GGA-PBEsol gives Co₃Al₂Si (P4/mmm, #123) an elastic constant C13 of 158.2 GPa, an elastic constant C33 of 279.8 GPa, an elastic constant C44 of 143.8 GPa, a largest spin moment on one atom of 0.493 μB, a Poisson's ratio (Hill average) of 0.278 and a longitudinal speed of sound in a polycrystal of 7.285 km/s.
GGA-PBEsol predicts that NbAu2Ag (P4/mmm) has an elastic constant C13 of 148.5 GPa, an elastic constant C33 of 212.2 GPa, an elastic constant C44 of 76.09 GPa, a Poisson's ratio (Hill average) of 0.363, a longitudinal speed of sound in a polycrystal of 4.005 km/s and a transverse speed of sound in a polycrystal of 1.858 km/s.
HISS predicts that Ca2BiSbO6 (R-3) has an elastic constant C13 of 83.07 GPa, an elastic constant C33 of 202.8 GPa, an elastic constant C44 of 67.55 GPa and a Poisson's ratio (Hill average) of 0.289.
GGA-PBEsol predicts that ScZrPSe (R3m, #160) has an elastic constant C13 of 79.88 GPa, an elastic constant C33 of 194.4 GPa, an elastic constant C44 of 78.72 GPa, a Poisson's ratio (Hill average) of 0.266, a longitudinal speed of sound in a polycrystal of 5.932 km/s and a transverse speed of sound in a polycrystal of 3.349 km/s.
GGA-PBEsol predicts that ordered Li₂S₀.₅Se₀.₅ (P4/mmm, #123) has an elastic constant C13 of 20.30 GPa, an elastic constant C33 of 76.22 GPa, an elastic constant C44 of 30.42 GPa, a longitudinal speed of sound in a polycrystal of 5.799 km/s, a transverse speed of sound in a polycrystal of 3.560 km/s and an elastic Debye temperature of 459.0 K.
GGA-PBEsol gives Mg₂Zn₃STe₄ (R3m, #160) an elastic constant C13 of 29.08 GPa, an elastic constant C33 of 84.84 GPa, an elastic constant C44 of 16.86 GPa, a Poisson's ratio (Hill average) of 0.317, a longitudinal speed of sound in a polycrystal of 3.985 km/s and a transverse speed of sound in a polycrystal of 2.064 km/s.
In experiments on MnRhAs (P-62m), the ordered moment is 3.55 μB (for Mn, roughly, at 6 K, by neutron diffraction). GGA-PBEsol gives MnRhAs (P6₃mc, #186) an elastic constant C13 of 117.5 GPa, an elastic constant C33 of 161.2 GPa, an elastic constant C44 of 43.92 GPa, a largest spin moment on one atom of 3.435 μB, a Poisson's ratio (Hill average) of 0.395 and a longitudinal speed of sound in a polycrystal of 4.790 km/s.
GGA-PBEsol predicts that Ir₃Co₄Pt (P4mm, #99) has an elastic constant C13 of 220.1 GPa, an elastic constant C33 of 374.9 GPa, an elastic constant C44 of 189.5 GPa, a largest spin moment on one atom of 1.726 μB, a Poisson's ratio (Hill average) of 0.276 and a longitudinal speed of sound in a polycrystal of 5.397 km/s.
BEEF-vdW predicts that Zn₃Se₂Te (P6₃mc, #186) has an elastic constant C13 of 25.32 GPa, an elastic constant C33 of 97.46 GPa, an elastic constant C44 of 19.40 GPa and a Poisson's ratio (Hill average) of 0.290.
GGA-PBEsol predicts that SrHN (I4mm, #107) has an elastic constant C13 of 25.37 GPa, an elastic constant C33 of 134.9 GPa, an elastic constant C44 of 8.34 GPa and a Poisson's ratio (Hill average) of 0.322.
GGA-PBEsol predicts that Al₂SiTe (I4̄2d, #122) has an elastic constant C13 of 42.86 GPa, an elastic constant C33 of 86.53 GPa, an elastic constant C44 of 36.65 GPa, a Poisson's ratio (Hill average) of 0.281, a longitudinal speed of sound in a polycrystal of 5.359 km/s and a transverse speed of sound in a polycrystal of 2.959 km/s.
r²SCAN predicts that Co₄PdNi (P6̄m2, #187) has an elastic constant C13 of 124.3 GPa, an elastic constant C33 of 387.1 GPa, an elastic constant C44 of 83.22 GPa, a largest spin moment on one atom of 1.976 μB, a Poisson's ratio (Hill average) of 0.298 and a longitudinal speed of sound in a polycrystal of 5.990 km/s.
GGA-PBEsol predicts that Ti₂SnO₆ (P3̄1m, #162) has an elastic constant C13 of 144.0 GPa, an elastic constant C33 of 276.1 GPa, an elastic constant C44 of 123.6 GPa, a Poisson's ratio (Hill average) of 0.275, a longitudinal speed of sound in a polycrystal of 8.200 km/s and a transverse speed of sound in a polycrystal of 4.568 km/s.
GGA-PBEsol gives CaAuAs (P6̄m2, #187) an elastic constant C13 of 26.62 GPa, an elastic constant C33 of 79.23 GPa, an elastic constant C44 of 20.51 GPa, a Poisson's ratio (Hill average) of 0.321, a longitudinal speed of sound in a polycrystal of 3.677 km/s and a transverse speed of sound in a polycrystal of 1.888 km/s.
GGA-PBEsol gives PdNi₅ (P6̄m2, #187) an elastic constant C13 of 149.7 GPa, an elastic constant C33 of 355.8 GPa, an elastic constant C44 of 58.54 GPa, a largest spin moment on one atom of 0.717 μB, a Poisson's ratio (Hill average) of 0.342 and a longitudinal speed of sound in a polycrystal of 5.729 km/s.
GGA-PBEsol gives CoNi2Al2 (R-3m) an elastic constant C13 of 103.8 GPa, an elastic constant C33 of 374.6 GPa, an elastic constant C44 of 69.28 GPa, a largest spin moment on one atom of 0.400 μB, a Poisson's ratio (Hill average) of 0.305 and a longitudinal speed of sound in a polycrystal of 6.326 km/s.
GGA-PBEsol gives Rh₃CoGa₄ (P4/mmm, #123) an elastic constant C13 of 156.9 GPa, an elastic constant C33 of 309.6 GPa, an elastic constant C44 of 90.29 GPa, a largest spin moment on one atom of 0.432 μB, a Poisson's ratio (Hill average) of 0.326 and a longitudinal speed of sound in a polycrystal of 5.509 km/s.
GGA-PBEsol gives ScMn₂Al₅ (I4/mmm, #139) an elastic constant C13 of 61.59 GPa, an elastic constant C33 of 194.6 GPa, an elastic constant C44 of 96.33 GPa, a largest spin moment on one atom of 2.177 μB, a Poisson's ratio (Hill average) of 0.195 and a longitudinal speed of sound in a polycrystal of 7.540 km/s.
GGA-PBEsol predicts that AuRhO₂ (P6₃/mmc, #194) has an elastic constant C13 of 165.3 GPa, an elastic constant C33 of 377.1 GPa, an elastic constant C44 of 32.57 GPa, a Poisson's ratio (Hill average) of 0.381, a longitudinal speed of sound in a polycrystal of 4.844 km/s and a transverse speed of sound in a polycrystal of 2.127 km/s.
GGA-PBEsol gives IrCo₃Ni₂ (P3m1, #156) an elastic constant C13 of 138.4 GPa, an elastic constant C33 of 429.3 GPa, an elastic constant C44 of 96.79 GPa, a largest spin moment on one atom of 1.764 μB, a Poisson's ratio (Hill average) of 0.293 and a longitudinal speed of sound in a polycrystal of 5.847 km/s.
GGA-PBEsol predicts that ZnAl₄As₄Se (R3m, #160) has an elastic constant C13 of 37.79 GPa, an elastic constant C33 of 135.2 GPa, an elastic constant C44 of 32.80 GPa, a Poisson's ratio (Hill average) of 0.275, a longitudinal speed of sound in a polycrystal of 5.457 km/s and a transverse speed of sound in a polycrystal of 3.041 km/s.
GGA-PBEsol gives CaAl₂Te₄ (I422, #97) an elastic constant C13 of 17.25 GPa, an elastic constant C33 of 85.89 GPa, an elastic constant C44 of 20.85 GPa and a Poisson's ratio (Hill average) of 0.275.
GGA-PBEsol predicts that PtNi₂Cu₃ (R3̄m, #166) has an elastic constant C13 of 127.0 GPa, an elastic constant C33 of 346.5 GPa, an elastic constant C44 of 53.76 GPa, a largest spin moment on one atom of 0.403 μB, a Poisson's ratio (Hill average) of 0.345 and a longitudinal speed of sound in a polycrystal of 5.028 km/s.
GGA-PBEsol gives Mg₃Zn₄Se₇ (R3m, #160) an elastic constant C13 of 35.78 GPa, an elastic constant C33 of 101.0 GPa, an elastic constant C44 of 15.99 GPa and a Poisson's ratio (Hill average) of 0.336.